DFT results

We ran rev-vdW-DF2 on S₃Sn₂ (C2/m) and found that its N(E) within ~0.2 eV of EF is 0.319 states/eV per atom.
When AgRh₂Ti₃ (P4/mmm) is calculated with vdW-DF2 (remark: doubtful: it includes the strain energy of another functional's geometry), the E_form is -0.40 eV per atom.
When CGeSiSn (Cc) (at p = 10 GPa) is calculated with DFT-HSE06, the unit cell dimension a is 7.312 Å, the b-axis length is 7.311 Å, the c is 6.000 Å, the density ρ is 5.844 g/cm³, the mean nearest-neighbor separation is 2.063 Å and the shortest bond length from Si to its first coordination sphere is 1.875 Å.
When AsLa₂N₂Ni₄P (Amm2) is calculated with DFT (LDA) (remark: doubtful: it includes the strain energy of another functional's geometry), the E_form is -0.94 eV per atom.
When AgInSe₄Zn₂ (I-42m) (constrained to the AgZn₂InS₄ lattice) is calculated with PBEsol+D3(BJ) (remark: without LO-TO splitting), the ω_max(Γ) is 297 cm^-1.
We ran DFT (LDA) on moganite (O₂Si) (C2/c) (+3% equibiaxial strain in (100)) and found that its atomic volume is 12.8 Å3/atom. In the lab, unstrained O2Si (C2/c) shows a volume of 12.67 Å³/atom (298 K, diffraction).
When wurtzite InP (P6₃mc) ([11-20] axis strained uniaxially by -1.6%) is calculated with DFT-r2SCAN, the wavenumber of the lowest-lying optical phonon at the Brillouin zone centre (negative if imaginary) is 53.09 cm^-1.
When stannite CdCu₂Se₄Sn (I-42m) (-2.4% equibiaxial strain in (100)) is calculated with DFT-r2SCAN, the atomic volume is 24.1 Å3/atom. When unstrained CdCu2Se4Sn (I-42m) is measured, the volume is 24.26 Å³/atom (diffraction).
We ran DFT-PBEsol on K₂Na₂S₃SeZr (Cm) and found that its electron effective mass is 0.67 m0.
When LiNaRb₂Te₂ (P-4m2) is calculated with DFT-HSE06, the theoretical min. direct gap is 3.062 eV.
When ordered Mg₀.₂₅Zn₀.₇₅Cl₂ (C2) is calculated with DFT-PBEsol, the total (electronic + ionic) dielectric constant is 4.9.
When 4H-S₂Sn (P6₃mc) is calculated with DD-RSH-CAM, the theoretical E_gap is 2.40 eV. In the lab, it shows a band gap of 2.22 eV (4-layer polytype, optical absorption).
We ran TM on Ag₂CaGe₂ (I4/mmm) and found that its N(E) within ~0.2 eV of EF is 0.293 states/eV per atom.
When Nb₄NiPd₃Ta₄ (I4mm) (at p = 3 GPa) is calculated with DFT-r2SCAN, the ΔV/V is -1.438 %.
When Br₄Cs₂I₂MnSr (I4/mmm) is calculated with DFT-HSE06, the unit cell dimension a is 8.045 Å, the c is 12.38 Å, the density ρ is 4.068 g/cm³ and the mean nearest-neighbor separation is 3.038 Å.
We ran HISS on Pd₃Ta₂Zn₆Zr (Imm2) and found that its theoretical E_gap is 0.00 eV.
We ran PBEsol+DMFT on IrMgMoRu (F-43m) and found that its max. long-lived d moment (PM state) is 0.292 μ_B, its maximum short-time (τ = 0) d-shell moment is 1.808 μ_B and its effective mass enhancement is 1.200.
We ran PET-OMat-S (machine-learned potential) on 4H-CSi (P6₃mc) and found that its atomic volume is 10.5 Å3/atom. As measured, CSi (R3m) has a volume of 10.35 Å³/atom (diffraction).
When CN₂Nb₆ (P-31m) is calculated with DFT-HSE06 (remark: without LO-TO splitting), the ω_max(Γ) is 665 cm^-1.
We ran SevenNet-0 (machine-learned potential) on Ag₃Au₂CdPd₆ (I4mm) and found that its B0 is 126 GPa.
We ran DFT-HSE06 on ordered GaP₀.₈Sb₀.₂ (Imm2) and found that its first-shell Sb bond distance (max.) is 2.616 Å.
We ran PET-OMat-S (machine-learned potential) on Nb₂V (I4/mmm) and found that its atomic volume is 16.7 Å3/atom.
We ran rVV10 on BrI₇O₂Te₂ (P1) and found that its density ρ is 4.601 g/cm³, its mean nearest-neighbor separation is 2.524 Å, its unit cell dimension a is 8.027 Å, its b-axis length is 8.142 Å, its c is 8.302 Å and its mean bond length between the Te site and its 2 nearest neighbours is 2.223 Å.
When ordered Nb₂Te₀.₅Se₀.₅ (Imma) is calculated with r2SCAN+D3(BJ), the atomic volume is 20.5 Å3/atom.